{"formula": "hexagonal SbVS4", "sg": "P-6m2, hexagonal", "case": "ISPIN = 1", "xc": "vdW-DF-cx", "remark": "doubtful", "density of states within about 0.4 eV of the Fermi level [states/eV per atom]": 0.608}
{"formula": "cubic IrInP", "sg": "F-43m, cubic", "xc": "PET-MAD-S 1.6 (machine-learned potential)", "elastic constant C11 [GPa]": 172.9, "elastic constant C12 [GPa]": 126.6, "elastic constant C44 [GPa]": -10.78}
{"formula": "monoclinic TiPtS4", "sg": "P2/m, monoclinic", "case": "lattice fixed to that of HfPtS4", "xc": "PBE0", "computed band gap [eV]": 1.77}
{"formula": "AsAl2BN4", "sg": "Cm", "case": "at 2 GPa", "xc": "GGA-PBEsol", "computed band gap [eV]": 0.71}
{"formula": "tetragonal InGa3Al2N6", "sg": "P-4m2, tetragonal", "case": "(110) in-plane biaxial strain of -1.5%", "xc": "GGA-PBE", "lowest optical phonon at the zone centre (negative if imaginary) [cm⁻¹]": 92.30}
{"formula": "B1 HfN", "xc": "r²SCAN", "volume [Å³/atom]": 11.5, "lab value": "volume = 11.53 Å³/atom (diffraction)"}
{"formula": "rhombohedral ordered Ge0.25Si0.75", "sg": "R3m, rhombohedral", "case": "under 4 GPa", "xc": "GGA-PBEsol", "change in volume [%]": -4.070}
{"formula": "fluorite-type NiSi2", "xc": "GGA-PBEsol", "bulk modulus [GPa]": 158}
{"formula": "orthorhombic ordered PtGe0.5Si0.5", "sg": "Pmn21, orthorhombic", "case": "uniaxial strain ε = -0.75% along [010]", "xc": "GGA-PBEsol", "density of states within about 0.2 eV of the Fermi level [states/eV per atom]": 0.229, "energy relative to the unstrained cell [meV/atom]": 0.407, "uniaxial stress, positive in tension [GPa]": -1.131}
{"formula": "monoclinic V2WTiO8", "sg": "Pm, monoclinic", "xc": "DFT-LDA", "remark": "doubtful: it includes the strain energy of another functional's geometry", "energy of formation [eV/atom]": -2.88}
{"formula": "VBr2", "sg": "P-3m1", "xc": "r²SCAN", "remark": "not the ground state", "net moment [μB/atom]": 1.00}
{"formula": "hexagonal HfMoN2", "sg": "P-6m2, hexagonal", "case": "under 5 GPa", "xc": "r²SCAN", "density of states within about 0.2 eV of the Fermi level [states/eV per atom]": 0.246, "mean Fermi velocity [10⁵ m/s]": 2.333}